Calculated properties

TiTaSi (Fmmm) was studied in r2SCAN, where its magnetic moment equals 0.00 Bohr magnetons per atom. AuGa2Pr (R-3m) was studied in r2SCAN, where its formation energy from the elements equals -0.63 eV/atom. Within HSE06, V<sub>2</sub>Zn<sub>3</sub>O<sub>8</sub> (Cmce) is found to have a calculated smallest direct gap of 4.41 eV. Experiment gives V2Zn3O8 (Cmce) a band gap of 2.96 eV (powder, UV-vis absorption edge with integrating sphere). Within r2SCAN+U, V<sub>3</sub>Mn<sub>2</sub>AgCa<sub>2</sub>O<sub>12</sub> (I4<sub>1</sub>/acd) is found to have a K<sub>0</sub> of 104 GPa. Within r2SCAN+rVV10, Mo<sub>7</sub>RuSe<sub>16</sub> (P1) is found to have a volumetric mass density of 6.81 g/cc, an energy relative to competing phases of 74 meV per atom and a cohesive energy of 4.48 eV/atom. Within a search for hops corrected in HSE06 (with a learned potential, which alone relaxed some or all structures), lakargiite (ZrCaO<sub>3</sub>) (remark: here with no correction for the supercell's size) is found to have a V_O diffusion barrier E<sub>mig</sub> for transport in all three directions at the HSE06 level of 0.60 eV. Within r2SCAN, AlFe<sub>6</sub>Ge (P4/mmm) is found to have a formation energy from the elements of -0.03 eV/atom. HfMnGe2 (Pbam) was studied in r2SCAN, where its energy cost of the most favourable interchange of two atoms of different species equals 1.82 eV. RhAl<sub>15</sub>Zn<sub>8</sub>O<sub>32</sub> (R-3m) was studied in r2SCANh, where its magnetic moment equals 0.00 Bohr magnetons per atom. Within RPBE, the (111) surface of ZrCoBC (P4/nmm) (slab: large) is found to have an O adsorption energy (RPBE) of -1.04 eV. Within a search for hops corrected in HSE06 (with a learned potential, which alone relaxed some or all structures), pre-perovskite TiPbO<sub>3</sub> (remark: here with no correction for the supercell's size) is found to have a HSE06 migration barrier of interstitial Cu along the lowest-energy path of 0.451 eV. WCr2 (I4/mmm) was studied in r2SCAN, where its formation energy from the elements equals 0.18 eV/atom. AuGd (Pm-3m) was studied in r2SCAN, where its energy cost of the most favourable interchange of two atoms of different species equals 2.45 eV. Mo<sub>2</sub>VC<sub>2</sub> (R-3m) was studied in r2SCAN, where its volumetric mass density equals 8.04 g/cc, its energy relative to competing phases equals 78 meV per atom, its cohesive energy equals 6.48 eV/atom and its N(E<sub>F</sub>) equals 0.51 per eV per atom. BaCuSn2 (Cmcm) was studied in r2SCAN, where its atomic volume equals 27.4 Å³/atom. GaInZnO<sub>4</sub> (R3m) was studied in r2SCAN, where its energy separation to the next band at the valence band maximum equals 0.00 eV, its minimum energy spacing between the highest and second-highest valence bands near the band edge equals 0.00 eV and its energy separation between the VBM and the opposite-spin valence band edge equals 0.00 eV.